Calculated properties

compound & symmetry & case & functional & result & experiment \\
\hline
Fe5Ga2Si & P4/mmm & - & r2SCAN & formation energy per atom -0.03 eV atom⁻¹ & - \\
Ag2Pd6S & No. 225 & (110) surface plane & r2SCAN & work function φ 4.71 eV & - \\
CuGaSnSe4 & I-4 & - & TASK & theoretical TASK band gap indirectness (E_dir − Eg) 0.00 eV & - \\
AlW2Si3 & No. 99 & - & r2SCAN, for its lowest face & γs 2.24 J m⁻²; workfunction ϕ 3.90 eV & - \\
Ba2OTe & No. 129 & - & PBEsol, with HSE06's band energies & hole mobility μh along the most favorable axis, calculated with full matrix elements 15 cm2/V·s; absolute value of the Seebeck coefficient S at p = 10¹⁸ cm⁻³ (p-type, same model) 540 μV/K; hole density-of-states effective mass (HSE06 bands) 1.58 m_e; ab-plane electron mobility μe for tetragonal, trigonal or hexagonal symmetry 54 cm2/V·s; weighted electron mobility μ(m*_DOS/me)^(3/2) 13 cm2/V·s; hole mobility weighted by the density-of-states effective mass to the power 3/2 25 cm2/V·s & - \\
ZnPtSc & No. 63 & - & r2SCAN & r2SCAN electron-phonon resistivity at 300 K in the lowest-resistivity direction 9.07 micro-ohm cm & - \\
Co3Al2B2 & P2/m & (101) surface & r2SCAN & work function φ 4.78 eV & - \\
Ga2ZnGeN4 & No. 31 & - & r2SCAN & atomic volume 11.4 Å3/atom & - \\
CrV5 & No. 65 & - & r2SCAN & atomic volume 13.0 Å3/atom & - \\
In4Sb3As & No. 215 & (100) surface plane & r2SCAN+rVV10 & surface energy σ 0.68 J m⁻² & - \\
InScTe3 & No. 36 & - & a fit to the RPA's screening (on r2SCAN's bands) & inverse screening length 1.16 Å⁻¹ & - \\
GaNiHf & No. 189 & - & r2SCAN & formation energy per atom -0.68 eV atom⁻¹ & - \\
Nb2Ba4O9 & No. 176 & - & TASK & theoretical TASK band gap indirectness (E_dir − Eg) 0.00 eV & - \\
Zn2CdMg2Se5 & No. 44 & (100) surface plane & r2SCAN+rVV10 & surface energy σ 0.56 J m⁻² & - \\
AsSeS & No. 14 & element: S & the Bethe-Salpeter equation for an X-ray absorption spectrum (on r2SCAN's bands) & S K-edge XANES first-peak cross section (BSE) 0.40 Mb & - \\
SrSiO3 & No. 166 & - & r2SCAN & atomic volume 10.7 Å3/atom & SrSiO3 (C2/c): volume = 14.87 Å³/atom (293 K, diffraction) \\
SrP2O6 & No. 14 & - & r2SCAN & lattice thermal conductivity along the a axis at 300 K from the Boltzmann transport equation with r2SCAN 2.72 W/mK; κ_lat,b (300 K, BTE, r2SCAN) 1.27 W/mK; c-axis κ_lat at 300 K from first-principles Boltzmann transport (r²SCAN) 1.47 W/mK; MFP below which phonons contribute 50% of κ_lat at 300 K (r²SCAN, BTE) 6.7 nm; average lattice thermal conductivity κL at 300 K without isotope scattering (Boltzmann transport equation, r2SCAN) 1.82 W/mK; r2SCAN BTE 4ph share of heat-carrying phonon scattering at T = 300 K 15.4 % & - \\
GaScO3 & No. 185 & (11-20) surface plane & r2SCAN & surface energy σ 1.12 J m⁻² & - \\
Sc2Ti3Si4 & P21/c & - & r2SCAN & B0 129 GPa & - \\
NiGaSn & F-43m & - & r2SCAN+rVV10 & magnetic moment 0.00 μB/atom & - \\
AlCdAgTe3 & No. 122 & - & HSE06 & theoretical direct band gap 1.73 eV & - \\
stronalsite (Al4SrNa2Si4O16) & - & - & r2SCAN & magnetic moment 0.00 μB/atom & - \\
Ti2Si2O7 & C2/m & - & HSE06 & magnetic moment 0.00 μB/atom & - \\
Ru2LiSi & No. 225 & - & r2SCAN & Fermi velocity (RMS average) 6.33 10⁵ m/s; ωp,a 8.69 eV; ωp,b 8.69 eV; c-axis plasma frequency 8.69 eV & - \\
Cd3Se2S & Cmc21 & - & phonons at Γ and the response to a field (r2SCAN+rVV10) & static relative permittivity supplied to AMSET 9.4; effective polar optical phonon energy ħω_po 29 meV & - \\
ZrCuCsS3 & No. 63 & - & HSE06 & phonon thermal conductivity in the direction of highest conductivity at 300 K from HSE06 Boltzmann transport calculations 3.47 W/mK & - \\
Ag2KAsO4 & No. 121 & - & r2SCAN & formation energy per atom -1.14 eV atom⁻¹ & - \\
TlHgCa2 & No. 38 & start: r²SCAN & G0W0@r2SCAN & hot-electron lifetime at 2 eV (G0W0) 5.6 fs; inelastic mean free path of electrons at 2 eV from one-shot GW 2.5 nm; inelastic lifetime τ of 2 eV holes in the G0W0 approximation 2.1 fs; inelastic mean free path (IMFP) of 2 eV holes from G₀W₀ 1.4 nm; inelastic mean free path of electrons at 5 eV from one-shot GW 0.4 nm & - \\
MnCrB3 & No. 63 & - & r2SCAN & formation energy per atom -0.32 eV atom⁻¹ & - \\
Tl4PdLi & No. 140 & - & r2SCAN & formation energy per atom -0.18 eV atom⁻¹ & - \\
GaAuY & No. 62 & - & r2SCAN & B0 101 GPa & - \\
chalcopyrite AlCuS2 & - & - & r2SCAN & lattice thermal conductivity along the a axis at 300 K from the Boltzmann transport equation with r2SCAN 7.13 W/mK; κ_lat,b (300 K, BTE, r2SCAN) 7.13 W/mK; c-axis κ_lat at 300 K from first-principles Boltzmann transport (r²SCAN) 6.90 W/mK; MFP below which phonons contribute 50% of κ_lat at 300 K (r²SCAN, BTE) 318.9 nm; average lattice thermal conductivity κL at 300 K without isotope scattering (Boltzmann transport equation, r2SCAN) 7.08 W/mK; r2SCAN BTE 4ph share of heat-carrying phonon scattering at T = 300 K 14.2 % & - \\